Within PBEsol, a two-dimensional structure of NiCl2 (in-plane ε_xx = ε_yy = +2.4%) (remark: without LO-TO splitting) is found to have a highest optical phonon frequency at Γ of 260 cm-1. Within SevenNet-0 (machine-learned potential), TaFeSn2O6 (P4/mmm) (remark: not the ground state; without LO-TO splitting) is found to have a highest optical phonon frequency at Γ of 653 cm-1. chalcopyrite GaCuTe2 (+1.6% biaxial strain parallel to (001), zero out-of-plane strain) was studied in PET-OMAD-S (machine-learned potential) (remark: without LO-TO splitting), where its highest optical phonon frequency at Γ equals 192 cm-1. GaLaLi2 (Fm-3m) was studied in RPBE+D3 (remark: without LO-TO splitting), where its highest optical phonon frequency at Γ equals 308 cm-1. calcite CaCO3 (R-3c) was studied in PBEsol (remark: without LO-TO splitting), where its highest optical phonon frequency at Γ equals 1429 cm-1. Experimentally, CaCO3 (calcite, R-3c) has a highest zone-centre phonon of 1440 cm⁻¹ (powder, film, micro-Raman). ScLaO3 (P3m1) (under 6 GPa pressure) was studied in PBEsol (remark: without LO-TO splitting), where its highest optical phonon frequency at Γ equals 591 cm-1. RbF (Fm-3m) (uniaxial ε_[110] = +2%, ε_⊥ = 0) was studied in LDA (remark: without LO-TO splitting), where its highest optical phonon frequency at Γ equals 176 cm-1. Experiment gives unstrained RbF (Fm-3m) a highest zone-centre phonon of 156 cm⁻¹ (far-infrared reflection). antifluorite Li2Te was studied in r2SCAN+D3(BJ) (remark: without LO-TO splitting), where its highest optical phonon frequency at Γ equals 314 cm-1.